DFT results

formula & symmetry & theory & result & expt. \\
\hline
Cs$_{2}$GeTe$_{4}$ & Pnma, orthorhombic & HSE06 hybrid DFT & calculated E$_{g}$ (direct) 1.03 eV; calculated SOC-corrected band gap 0.93 eV & - \\
GeI$_{2}$F$_{2}$ & C2/c, monoclinic & HSE06 hybrid DFT & calculated E$_{g}$ (direct) 3.58 eV; calculated SOC-corrected band gap 3.33 eV & - \\
Bi2MoO6 & Pca21 & HSE06 hybrid DFT & calculated E$_{g}$ (direct) 3.25 eV; calculated SOC-corrected band gap 3.20 eV & band gap = 2.7 eV (direct, approximate) \\
ZnGa$_{2}$GeN$_{4}$ & Pmn2$_{1}$, orthorhombic & HSE06 hybrid DFT & calculated E$_{g}$ (direct) 3.24 eV; calculated SOC-corrected band gap 3.24 eV; D$_{calc}$ 6.09 g/cm^3; ΔE vs. competing phases -1 meV per atom & ZnGa2GeN4 (alloy, P63mc): band gap = 3.02 eV \\
monoclinic iron(III) arsenate & - & HSE06 hybrid DFT & calculated E$_{g}$ (direct) 4.13 eV; calculated SOC-corrected band gap 4.12 eV & - \\
Sr$_{4}$TiN$_{4}$ & P$\bar{1}$, triclinic & HSE06 hybrid DFT & calculated E$_{g}$ (direct) 2.14 eV; calculated SOC-corrected band gap 1.96 eV; D$_{calc}$ 4.59 g/cm^3; ΔE vs. competing phases -6 meV per atom & - \\
InSbO$_{4}$ (indium antimonate) & P2/c, monoclinic & HSE06 hybrid DFT & calculated E$_{g}$ (direct) 3.02 eV & - \\
Ba$_{2}$GeSb$_{2}$ & P2$_{1}$/c, monoclinic & HSE06 hybrid DFT & calculated E$_{g}$ (direct) 0.92 eV; calculated SOC-corrected band gap 0.65 eV & - \\